Calculated properties

1. MgAg2TiSe4 (space group I-4), Ti_Mg⁰ center, 32 atoms/cell: TASK net spin moment of the cell 2 μB, largest spin moment on one atom 1.505 μB
2. LaZrTe3(110) surface (space group C2/m), thickness t = 7.8 Å: DFT (LDA) theoretical band gap 0.00 eV
3. NaZn15O16 (space group I-43m): vdW-DF3-opt2 theoretical widest gap near the Fermi level 0.873 eV, theoretical gap between filled and empty levels 0.000 eV
4. ScHfP2(10-10) surface (space group R-3m), thickness t = 10.6 Å: HSE12s work function 4.18 eV
5. La4Te7 (space group Cmm2), I substituting for Te (5-fold site), 1 in 21: DFT-PBEsol (remark: doubtful) substitution energy -0.08 eV
6. Ba2CuAuAs2 (space group C2/m): DFT-r2SCAN mean distance from Cu to its 3 nearest neighbours 2.499 Å, mean distance from Au to its 3 nearest neighbours 2.649 Å
7. NiMoO4 (space group Cmcm): PBEsol+DMFT largest lasting moment of a d shell in the paramagnet 1.853 μB, largest instantaneous moment of a d shell 1.898 μB
8. MgPd2Au5 (space group Pbam): r2SCAN+D3(BJ) density of states within about 0.4 eV of the Fermi level 0.254 states/eV per atom
9. Sr3Sn4Sb (space group I4/mcm): DFT-HSE06 density of states within about 0.4 eV of the Fermi level 0.429 states/eV per atom
10. RbZn2BO3Br2 (space group R32), Zn_Br⁰ center, 36 atoms/cell: DFT-HSE06 theoretical widest gap near the Fermi level 2.853 eV, theoretical gap between filled and empty levels 1.384 eV, net spin moment of the cell 1 μB, largest spin moment on one atom 0.147 μB [experimental value: undoped RbZn2BO3Br2 (R32): optical gap = 5.79 eV (UV absorption edge)]
11. chalcopyrite CuAlSe2 (space group I-42d), Na_Cu center, 1 out of 8: DD-RSH-CAM theoretical widest gap near the Fermi level 2.948 eV, theoretical gap between filled and empty levels 2.948 eV [experimental value: undoped CuAlSe2 (chalcopyrite, I-42d): band gap = 2.67 eV (298 K)]
12. Ba2Fe3CuGa10 (space group Cm): DFT-PBEsol net moment 0.20 μB per atom
13. La3Pd2Ag (space group R-3c): DFT-r2SCAN lattice constant a 7.778 Å, lattice constant c 19.66 Å, density 7.134 g/cm³, mean distance to the nearest neighbour 2.925 Å, shortest distance between two atoms 2.832 Å
14. RbC (space group Pnma), V_C⁰ center (5-fold site), 32 atoms/cell: DFT-r2SCAN (remark: doubtful: two programs disagree under PBEsol) largest spin moment on one atom 1.594 μB
15. Hf4GePN2 (space group P-6m2), (11-20) surface, 8.2 Å film: DFT-PBEsol work function 3.58 eV
16. YWC2(110) surface (space group Pnma), thickness t = 4.3 Å: HSE12s+SOC (remark: doubtful: it includes the strain energy of another functional's geometry) surface energy 2.21 J/m²
17. Ir4Pt5 (space group I4/mmm), V_Pt⁰ center (next to 4 Ir and 8 Pt), supercell of 27 atoms, under iridium-rich conditions: DFT-PBEsol defect formation energy 1.24 eV
18. KCr3O8 (space group P-1), neutral Cr vacancy (6-fold site), 36-atom cell: r2SCAN+rVV10 net spin moment of the cell 3 μB, largest spin moment on one atom 1.418 μB
19. Fe6PtPdNi2(110) surface (space group P4mm), thickness t = 5.6 Å: DFT-PBEsol surface energy 2.43 J/m²
20. Rh2Co5Ni(11-20) surface (space group R3m), thickness t = 6.4 Å: SevenNet-0 (machine-learned potential) surface energy 2.34 J/m²
21. SnSTe (space group C2): DFT-r2SCAN lattice constant a 13.26 Å, lattice constant b 7.833 Å, lattice constant c 7.851 Å
22. Zr2V3Ir (space group P63/mmc), neutral antisite vanadium on the iridium sublattice, 36 atoms/cell: DFT-r2SCAN density of states within about 0.4 eV of the Fermi level 1.072 states/eV per atom
23. TiSiSb(100) surface (space group P4/nmm), thickness t = 5.4 Å: SOGGA work function 4.31 eV
24. Y2SiSe(10-10) surface (space group R-3m), thickness t = 4.7 Å: DFT-PBEsol work function 3.57 eV
25. Fe6Ga2B (space group P31m), V_Ga⁰ center, 27 atoms/cell: DFT-HSE06 (remark: doubtful) net spin moment of the cell 49.01 μB
26. In2Ga3AsSb4(010) surface (space group Imm2), thickness t = 4.4 Å: DFT-HSE06 ionization potential 5.06 eV
27. CrIr2Zn (space group P4/mmm): PET-OMat-S (machine-learned potential) energy of formation -0.22 eV per atom
28. SrLa2ZrO6 (space group R3): DFT-r2SCAN volume 16.0 Å³ per atom
29. alpha-VIr (space group Cmmm): DFT-HSE06 (remark: doubtful: it includes the strain energy of another functional's geometry) energy of formation -0.72 eV per atom
30. Mg4La5Ag (space group P4/mmm): DFT-HSE06 density of states within about 0.4 eV of the Fermi level 0.851 states/eV per atom
31. Pt3Ni4(010) surface (space group Immm), thickness t = 5.4 Å: WC theoretical band gap 0.00 eV
32. Pd2Au3Sn2(010) surface (space group C2/m), thickness t = 5.2 Å: v2-sregTM density of states within about 0.2 eV of the Fermi level 0.449 states/eV per atom